Computed values

* CaCu5-type LaNi₅: r2SCAN volume 14.0 Å³ per atom [experiment: volume = 14.46 Å³/atom (diffraction)]
* V₂AlC MAX phase: r2SCAN volume 11.8 Å³ per atom
* Ca(N3)2 (space group Fddd): r2SCAN volume 13.2 Å³ per atom
* BiTiRuO₆ (space group P312, No. 149): r2SCAN volume 12.7 Å³ per atom
* In2TeS4 (space group I4/m): r²SCAN+rVV10 volume 25.6 Å³ per atom
* MoPt (space group Pmma): revTPSS volume 14.9 Å³ per atom
* IrGe4 (space group P3121): r²SCAN+rVV10 volume 17.3 Å³ per atom
* Janus SnSeS (space group P3m1): r²SCAN+rVV10 volume 24.7 Å³ per atom
* WGe₂ (space group I4/mmm, No. 139): r2SCAN volume 15.1 Å³ per atom
* brownmillerite Sr₂In₂O₅: r2SCAN volume 15.6 Å³ per atom [experiment: volume = 15.46 Å³/atom (diffraction)]
* Rb₃ZnH₅ (space group I4/mcm, No. 140): r2SCAN volume 19.8 Å³ per atom
* Y₂SeS₂ (space group Pnma, No. 62): r²SCAN+rVV10 volume 22.4 Å³ per atom
* Li₂PbSiO₄ (space group I-42m, No. 121): r2SCAN volume 11.5 Å³ per atom
* LiMn(CO3)2 (space group P-1): r2SCAN volume 9.3 Å³ per atom
* BaMo2O6(SeO3) (space group P21): r2SCAN volume 14.3 Å³ per atom
* VSn₂ (space group Fddd, No. 70): r2SCAN volume 20.7 Å³ per atom [experiment: volume = 20.24 Å³/atom (diffraction)]